Volume: theory against experiment

orthorhombic Co3V2O8: experiment: 11.07 Å³/atom (diffraction); 11.07 Å³/atom (diffraction) | calculated: r2SCAN+U 11.06 Å³/atom; r2SCAN+U+rVV10 10.94 Å³/atom; DFT (r2SCAN) 10.84 Å³/atom
dyscrasite (Ag3Sb) (Pmm2): experiment: 18.93 Å³/atom (diffraction); 18.69 Å³/atom (diffraction) | calculated: DFT (LDA) 18.44 Å³/atom; PET-MAD-S 1.6 (machine-learned potential) 19.8 Å³/atom; DFT (r2SCAN) 19.7 Å³/atom; DFT-PBE 20.13 Å³/atom; DFT-PBEsol 18.85 Å³/atom
CaTa4O11 (P6322): experiment: 12.84 Å³/atom (diffraction); 12.81 Å³/atom (diffraction) | calculated: DFT (r2SCAN) 12.87 Å³/atom; DFT-PBEsol 12.81 Å³/atom; r2SCAN+rVV10 12.78 Å³/atom; PBE0 12.82 Å³/atom; hybrid DFT (HSE06) 12.82 Å³/atom
BaCa2MgSi2O8 (P-3): experiment: 12.38 Å³/atom (diffraction) | calculated: hybrid DFT (HSE06) 12.42 Å³/atom; DFT (r2SCAN) 12.38 Å³/atom; optPBE-vdW 12.74 Å³/atom; DFT (LDA) 11.89 Å³/atom; DFT-PBEsol 12.28 Å³/atom
C8H8N4O2 (P21/c): experiment: 8.95 Å³/atom (100 K, diffraction) | calculated: r2SCAN+D3(BJ) 8.695 Å³/atom; rVV10 8.767 Å³/atom; HSE06+D3 8.896 Å³/atom; r2SCAN+D3(BJ)-ATM 8.781 Å³/atom
InS (Pnnm): experiment: 23.29 Å³/atom (diffraction) | calculated: DFT (r2SCAN) 24.85 Å³/atom; DFT-PBEsol 23.08 Å³/atom; SCAN+rVV10 24.07 Å³/atom; DFT-PBE 26.07 Å³/atom; hybrid DFT (HSE06) 25.53 Å³/atom
Np3Se5 (Pnma): experiment: 24.87 Å³/atom (100 K, diffraction) | calculated: DFT (r2SCAN) 25.7 Å³/atom
Ag2(NH3)(N5)2 (P21/c): experiment: 12.06 Å³/atom (220 K, diffraction) | calculated: DFT (r2SCAN) 12.04 Å³/atom
Cs3As (P63cm): experiment: 46.77 Å³/atom (293 K, diffraction) | calculated: SCAN 47.42 Å³/atom; DFT (r2SCAN) 47.81 Å³/atom; DFT (LDA) 41.73 Å³/atom; DFT-PBEsol 45.16 Å³/atom; r2SCAN0 47.44 Å³/atom
fluorite-type TbH2: experiment: 12.03 Å³/atom (diffraction) | calculated: DFT-PBE 12.01 Å³/atom; DFT (r2SCAN) 11.86 Å³/atom
Ce2CuSbS5 (Ima2): experiment: 21.00 Å³/atom (200 K, diffraction) | calculated: DFT (r2SCAN) 21.22 Å³/atom
SmYbSe3 (Cmcm): experiment: 25.57 Å³/atom (diffraction) | calculated: r2SCAN+rVV10 25.67 Å³/atom